Computed values

| formula | symmetry | case | functional | remark | result | experimental value |
|---|---|---|---|---|---|---|
| K2PdCl4 | P4/mmm | - | r²SCAN+rVV10 | doubtful | hole mass (harmonic mean over directions) 2.482 m_e | - |
| F₄MnNa | P2₁/c | (001) plane strained biaxially by +1% | PBE | - | largest spin moment on one atom 3.684 μB; energy relative to the unstrained cell 0.274 meV/atom; mean in-plane stress, positive in tension 0.724 GPa | unstrained F4MnNa (P21/c): ordered moment 3.5 μB (for Mn, 4 K, neutron powder diffraction) |
| ordered ZnSe₀.₂₅Te₀.₇₅ | P4̄m2 | - | PBE+D3 | - | calculated smallest direct gap 1.031 eV | - |
| SnSi13 | R3 | - | PET-OMAD-S (machine-learned potential) | - | shear modulus (Hill average) 45.61 GPa; Young's modulus (Hill average) 115.6 GPa; elastic constant C11 150.2 GPa; elastic constant C12 52.82 GPa; elastic constant C13 45.03 GPa; elastic constant C33 158.6 GPa | - |
| FePS₃ | - | sheet | PBEsol | - | largest spin moment on one atom 3.049 μB | - |
| ordered Zr₀.₅Ti₀.₅N | P4/mmm | - | PBE | - | bulk modulus 258 GPa | - |
| CdS₂Te₂Zn₃ | Cmm2 | - | Stillinger-Weber (force field) | - | volume 25.3 Å³ per atom | - |
| ScV | R3̄m | - | PBEsol | doubtful | calculated band gap 0.00 eV | - |
| ordered W₀.₅Mo₀.₅O₂ | - | sheet | GLLB-SC | - | hole mass (harmonic mean over directions) 0.691 m_e | - |
| Ge₅Se₆Sn | Pm | - | PBEsol | - | volume 22.8 Å³ per atom | - |
| Au₃H₆Li₂ | C2/m | - | optB88-vdW | - | density of states within about 0.4 eV of the Fermi level 0.094 states/eV per atom | - |
| AlGa₅Se₆ | - | sheet | r2SCAN | doubtful | electron affinity 3.64 eV | - |
| Cr2AgTe4 | Fd-3m | - | PBE | doubtful: it includes the strain energy of another functional's geometry | formation energy -0.20 eV per atom | - |
| GeNi₂PtSi₂ | Pmm2 | 8 GPa | PBEsol | - | volume 12.4 Å³ per atom | - |
| Mg₅O₇Zn₂ | C2/m | (100) biaxial strain, ε_∥ = +3%, ε_⊥ = 0 | PBE | - | calculated band gap 2.40 eV | - |
| MoNb₃O₈ | Cmmm | - | PET-OMat-S (machine-learned potential) | - | shear modulus (Hill average) 78.39 GPa; Young's modulus (Hill average) 207.3 GPa; Poisson's ratio (Hill average) 0.322; longitudinal speed of sound in a polycrystal 7.306 km/s; transverse speed of sound in a polycrystal 3.740 km/s; elastic Debye temperature 538.8 K | - |
| Mo₃N₂ | R3m | - | PBE | - | volume 11.3 Å³ per atom | - |
| I₆KNa₂Sb | P4/m | - | r²SCAN+rVV10 | - | mean electron effective mass 0.13 electron masses | - |
| CGeSi₂ | P4̄m2 | uniaxial [110] strain of +2%, laterally clamped | GFN1-xTB (tight binding) | - | calculated band gap 0.42 eV | - |
| rhombohedral AgBiSe₂ | R3̄m | - | PBEsol | - | density 8.299 g/cm³; mean distance to the nearest neighbour 2.842 Å; lattice constant a 4.133 Å; lattice constant c 19.27 Å; mean distance from the Bi site to its 6 nearest neighbours 2.949 Å | a = 4.165, c = 19.793 Å (diffraction); AgBiSe2 (P-3m1): density 7.95 g/cm³ (300 K, X-ray density) |
| RhCu | P-6m2 | - | AM05 | doubtful: it includes the strain energy of another functional's geometry | formation energy 0.12 eV per atom | - |
| LiAu2H6 | P321 | - | PET-OMat-S (machine-learned potential) | - | lowest optical phonon at the zone centre (negative if imaginary) -66.59 cm⁻¹ | - |
| B2 AlCo | Pm3̄m | uniaxial [001] strain of +2.25%, laterally clamped | PBE | - | density of states within about 0.2 eV of the Fermi level 0.428 states/eV per atom | - |
| stishovite (O₂Si) | - | - | non-SCC DFTB (tight binding) | - | energy relative to the C2 structure 137.5 meV/atom | - |
| Ge₂P₄Si | P2₁/m | - | r2SCAN | - | formation energy 0.20 eV per atom | - |
| Al₂GaInN₄ | P4̄2m | (100) plane strained biaxially by +1.5% | LDA | - | hole mass (harmonic mean over directions) 0.492 m_e; energy relative to the unstrained cell 3.642 meV/atom; mean in-plane stress, positive in tension 3.402 GPa | - |
| CrCuSeTe | P3m1 | -0.8% uniaxial strain along [0001] | PBEsol | - | net magnetic moment 0.76 μB per atom | - |
| rock-salt SnS | Fm-3m | - | r²SCAN+rVV10 | - | volume 24.1 Å³ per atom | volume 24.39 Å³/atom (diffraction) |
| HfKLaO₄ | P4/nmm | same cell size and shape as KLaTiO₄ | r2SCAN | - | mean distance to the nearest neighbour 2.113 Å; mean distance from the Hf site to its 5 nearest neighbours 1.974 Å | - |
| ordered Mg₀.₅Zn₀.₅O | I4₁/amd | - | PBEsol | - | lattice constant a 4.234 Å; lattice constant c 8.506 Å; density 5.300 g/cm³; mean distance to the nearest neighbour 2.101 Å | - |
| LaMn4Zn8 | I4/mmm | - | PET-OMat-S (machine-learned potential) | - | formation energy -0.05 eV per atom | - |
| cubic HfO₃Sr | - | 5 GPa | PET-OMat-S (machine-learned potential) | - | volume 13.8 Å³ per atom | - |